Simulation summary

Crystal & lab value & Functional & Unit-cell edge length a [Å] & Lattice parameter b [Å] & c-axis length [Å] \\
\hline
green phase BaHo₂CuO₅ & a = 12.182, b = 5.663, c = 7.134 Å (diffraction, on the paper's own axes) & r²SCAN+D3 & 12.063 & 5.618 & 7.070 \\